Computed values

BeCd<sub>3</sub>SeTe<sub>3</sub> in Cm | r2SCAN+SOC | electron effective mass m* 0.14 m_0
NiRuAl<sub>2</sub> in I-4m2 | r²SCAN | cell volume per atom 12.8 Å3/atom
Ga<sub>4</sub>P<sub>3</sub>N in Cm | PBEsol | B<sub>0</sub> 95 GPa
In3GaAs4 in Pmm2 | r²SCAN | wavenumber of the lowest-lying optical phonon at the Brillouin zone centre (negative if imaginary) 51.43 cm⁻¹
Au<sub>2</sub>Pd<sub>2</sub>In in C2/m | r²SCAN | cell volume per atom 16.9 Å3/atom
NiSi<sub>2</sub> in Fm-3m, +2% equibiaxial strain in (001), other strain components zero | r²SCAN | resistivity ρ at 300 K 11.3 μΩ-cm [experimental value: unstrained NiSi2 (Fm-3m): resistivity = 50 μΩ cm (295 K)]
Na<sub>2</sub>LiAlI<sub>4</sub> in I4/mmm | r²SCAN | harmonic mean of the directional hole effective masses 0.186 m_0
Ga3Al2N2P3 in R3m | SevenNet-l3i5 (machine-learned potential) | wavenumber of the lowest-lying optical phonon at the Brillouin zone centre (negative if imaginary) 49.69 cm⁻¹
Ga<sub>2</sub>Ge<sub>2</sub>TeS in P2/m | r2SCAN+rVV10 | cell volume per atom 25.1 Å3/atom
CsPb<sub>2</sub>F<sub>5</sub> in I4/mmm, uniaxial strain ∥ [100]: +0.8% | PBEsol | low-frequency dielectric constant 19.0
Hf<sub>2</sub>TiAu<sub>9</sub> in P-3m1 | r²SCAN | electronic density of states near the Fermi level (within about 0.4 eV) 0.875 states/eV per atom | spin polarization near the Fermi level 16.21 % | maximum local spin moment 1.527 μ_B | energy relative to the composition-weighted average of TiAu<sub>3</sub> and HfAu<sub>3</sub> in their Pm-3m forms -3.828 meV per atom
LiGaTe2 in I4/mcm | WC | electronic density of states near the Fermi level (within about 0.2 eV) 0.060 states/eV per atom
Ag<sub>3</sub>AsO<sub>4</sub> in P-43n, +3% equibiaxial strain in (001), other strain components zero | LDA | electronic density of states near the Fermi level (within about 0.4 eV) 0.305 states/eV per atom
CdZrZnSn in Pmmm | BLYP | computed bandgap energy 0.00 eV
AgPbTeF in P4/nmm, at p = 3 GPa | PBEsol | wavenumber of the lowest-lying optical phonon at the Brillouin zone centre (negative if imaginary) 44.69 cm⁻¹ | ⟨ε<sub>∞</sub>⟩ 12.31 | orientationally averaged refractive index in the long-wavelength limit 3.508
CoAg<sub>5</sub> in Cmmm | r²SCAN (remark: not the ground state) | volumetric mass density 10.02 g/cm³ | average nearest-neighbor distance 2.811 Å | lattice parameter along the a axis 3.932 Å | b lattice parameter 12.30 Å | c-axis length 4.099 Å | mean bond length between the Ag site and its 12 nearest neighbours 2.864 Å